Pt$_3$NiAl$_6$ (P3m1, #156), (11-20) slab, t$_{film}$ = 6.2 Å | PBE (remark: doubtful: it includes the strain energy of another functional's geometry) | surface energy per unit area: 1.5 J/m²
NbSiC$_2$ (P6$_3$mc, #186) | SCAN | electronic DOS in a window of about ±0.4 eV centered on the Fermi energy: 0.378 states/eV per atom
Cu (copper), neutral Cu vacancy, supercell size: 27 atoms, reference: pure elements | PBEsol | E$_f$: 1.2 eV [experiment: Cu (fcc, Fm-3m): vacancy formation energy 1.17 eV (differential dilatometry)]
Cd2PI (P3m1) | PET-OMAD-S+D3(BJ) (machine-learned potential) | volume per atom: 29 Å³/atom
In$_3$Al$_2$NAs$_4$ (Cm, #8), Zn atom occupying an Al lattice site (site 2 of 2), 1-in-6 replacement | LDA (remark: doubtful: it includes the strain energy of another functional's geometry) | substitution energy: 0.9 eV
double perovskite barium iron molybdate | RPBE | electronic DOS in a window of about ±0.4 eV centered on the Fermi energy: 0.215 states/eV per atom | spin polarisation of the electronic states near the Fermi level: -96.96 % | maximum spin magnetic moment on a single atom: 3.703 Bohr magnetons [experiment: ordered moment 4.1 μB (for Fe, 10 K, neutron powder diffraction)]
ordered Cd$_{0.5}$Hg$_{0.5}$S (R3m, #160), (11-20) slab, t$_{film}$ = 8.4 Å | PBE0@PBE | ionization potential (IP): 6.8 eV
In$_4$PAs$_2$Sb (R3m, #160), Si atom occupying a Sb lattice site, 1-in-4 replacement | r2SCAN | length of lattice vector a: 4.321 Å | cell length c: 42.83 Å | avg. dopant–NN distance (4 neighbors): 2.574 Å | relative change in volume per atom: -1.922 %
SnGe$_3$Si$_2$N$_8$ (R3m, #160), neutral N vacancy defect (next to 2 Ge and 2 Si), 28 atoms per supercell | PBEsol | mean radial displacement of the defect's first coordination shell (positive outward): 0.031 Å | largest displacement of a host atom: 0.172 Å
ordered Ga$_{0.75}$Al$_{0.25}$N (P3m1, #156), (11-20) slab, t$_{film}$ = 8.0 Å | PBE | avg. NN distance r$_{NN}$: 1.892 Å | film thickness measured between the outermost atomic centers: 6.493 Å | minimum atomic pair distance r$_{min}$: 1.797 Å
AlSb (F-43m) | PET-MAD-S 1.6+D3(BJ) (machine-learned potential) | volume per atom: 29 Å³/atom [experiment: volume 28.86 Å³/atom (diffraction)]
In$_5$AlN$_6$ (P3m1, #156), C atom occupying a N lattice site (site 1 of 6), 1-in-18 replacement | vdW-DF2 (remark: doubtful: it includes the strain energy of another functional's geometry) | substitution energy: 2.9 eV
ordered Sn$_{0.5}$Si$_{0.5}$O$_2$ (P-42$_1$m, #113), neutral Si vacancy defect, 24 atoms per supercell | LDA | net μ$_{spin}$ per cell: 3.967 Bohr magnetons | maximum spin magnetic moment on a single atom: 0.578 Bohr magnetons
MgCdZn$_2$O$_4$ (Amm2, #38), (010) slab, t$_{film}$ = 7.9 Å | SevenNet-l3i5 (machine-learned potential) | surface energy per unit area: 2.1 J/m²
alpha-SnO (P4/nmm), N substituting for O, 1 in 16 | LDA (remark: doubtful: it includes the strain energy of another functional's geometry) | substitution energy: 3.3 eV
wurtzite MgSe (P63mc) | PET-MAD-S 1.6 (machine-learned potential) | elastic modulus C$_{44}$: 15.59 GPa | Poisson's ratio from the Hill-averaged bulk and shear moduli: 0.337 | longitudinal acoustic velocity (polycrystalline average): 4.660 km/s | polycrystalline shear wave velocity: 2.310 km/s | Debye temperature Θ$_D$ from the average sound velocity: 259.3 K